First-principles data

Formula; Symmetry; System; Method; Calculated E_g [eV]; experimental value
In2GaAlSb3P; Cm, no. 8; -; rMS-RPBEl; 0.00; -
GaAl3N4; Cm; -; DFT (PBEsol); 3.43; Al0.75Ga0.25N (alloy, wurtzite, P63mc): band gap = 5.25 eV (film, 300 K, deep-UV photoluminescence)
RuO2; Pa-3, no. 205; -; r2SCAN+rVV10; 0.00; RuO2 (rutile, P42/mnm): band gap = 0 eV (metallic, no gap)
K2TeCl4; I4/mmm, no. 139; -; WC; 1.93; -
Ta3Pd; Pm-3n, no. 223; -; LAK; 0.00; -
Ti2BN; Cmcm, no. 63; +1.5% shear strain between [100] and [010]; DFT (r2SCAN); 0.00; -
LiScAlBiO6; R3; -; BEEF-vdW; 1.14; -
RbHS; P21/m; +1.5% biaxial strain in the (010) plane, other dimensions held; DFT-LDA; 2.88; -
MgGaAlO4; Imma, no. 74; -; DD-r2SCANH; 7.63; -
ReAg8; I4/mmm, no. 139; on the lattice of RePt8; HSEsol; 0.00; -
Co7Al; Fm-3m, no. 225; -1.5% uniaxial strain along [001]; PBEsol+SOC; 0.00; -
Ni2Ge3O8; C2/m, no. 12; -; SOGGA; 0.64; -
Pt2AuZn; Pmm2, no. 25; on the lattice of Pt2CuZn; hybrid DFT (HSE06); 0.00; -
Ti3SSe3Te2; P3m1, no. 156; -; rVV10; 0.00; -
CoInSi; P2_1/m, no. 11; +2% biaxial strain in the (010) plane; vdW-DF3-opt2; 0.00; -
ZrTiZn2Si4; P4mm, no. 99; -; BLYP; 0.00; -
BaMgO2; P3_121, no. 152; -; vdW-DF3-opt1; 3.22; -
BeZnSnSiP4; I-4; -; GLLB-SC; 1.47; -
GaAl2P3; Imm2, no. 44; +1% biaxial strain in the (001) plane; RS-DDH; 2.11; -
Nb3In; Pm-3n; at 6 GPa; HSEsol+SOC; 0.00; Nb3In (Pm-3n) at ambient pressure: band gap = 0 eV (a metal, no gap)
BeLiAgGeS4; I-4, no. 82; -; GW (G0W0 from r2SCAN); 2.84; -
zircon-type ZrSiO4; -; +1% biaxial strain in the (110) plane; mBJ; 5.59; unstrained ZrSiO4 (I41/amd): band gap = 7.1 eV (estimate from synchrotron-excited luminescence spectra)
CaSn4S5; Immm, no. 71; -; HISS; 0.49; -
inverse spinel Mg2TiO4; Imma, no. 74; -; hybrid DFT (HSE06); 4.35; -